DFT results

compound	space group	system	theory	remark	result	expt.
orthorhombic LaYPt4Ni6	Immm, #71	spins ferromagnetic	PBEsol	-	net spin moment 0.14 μ_B/atom	-
triclinic C4H12F4O2S2Sn2	P-1, #2	at 1.5 GPa	r²SCAN+D3(BJ)	-	V/N 10.5 Å^3/atom	C4H12F4O2S2Sn2 (P-1) at ambient pressure: volume 11.90 Å³/atom (100 K, diffraction)
rhombohedral Sc4RhCo2Cd	R-3m, #166	-	PET-OMat-S (machine-learned potential)	without LO-TO splitting	highest optical phonon frequency at Γ 253 cm-1	-
C14H30Cl2N4O8	P1	at 3 GPa	PET-MAD-S 1.6+D3(BJ) (machine-learned potential)	-	V/N 7.3 Å^3/atom	C14H30Cl2N4O8 (P1) at ambient pressure: volume 8.63 Å³/atom (293 K, diffraction)
MnCoB2	Pmc21	at 8 GPa	PBEsol+DMFT	-	largest local d moment surviving at long times in the paramagnet 0.812 Bohr magnetons; largest instantaneous d-electron local moment 2.042 Bohr magnetons; quasiparticle mass enhancement 1.734	-
rhombohedral FrCrS2	R-3m, #166	spins tetrahedral	r2SCAN	-	largest local spin magnetic moment μ_spin 2.826 Bohr magnetons; energy relative to the ferromagnetically initialized state 55.41 meV per Cr atom	-
orthorhombic Fe5Co6In	Immm, #71	+1.6% biaxial strain in the (001) plane, other dimensions held	HISS	-	density of states within about 0.4 eV of the Fermi energy 0.186 states/eV per atom; spin polarisation in the vicinity of the Fermi level 16.84 %; largest local spin magnetic moment μ_spin 3.355 Bohr magnetons	-
tetragonal CaAg2Ge2	I4/mmm, #139	+3% biaxial strain in the (001) plane	LDA	-	theoretical energy band gap 0.00 eV	-
monoclinic C2F4 (tetrafluoroethylene)	P21/c, #14	-	HSE06+D3	-	theoretical energy band gap 6.48 eV	-
trigonal BaScCoO6	P312, #149	on the lattice of BaScIrO6	r2SCAN	-	net spin moment 0.44 μ_B/atom	-
cubic Li3Ge	Fm-3m, #225	-	r2SCAN	-	density of states within about 0.2 eV of the Fermi energy 0.324 states/eV per atom; mean Fermi velocity ⟨v_F⟩ 7.757 10⁵ m/s	-
Zn2Sc3AlO8	R-3m	-	SevenNet-l3i5+D3(BJ) (machine-learned potential)	without LO-TO splitting	highest optical phonon frequency at Γ 633 cm-1	-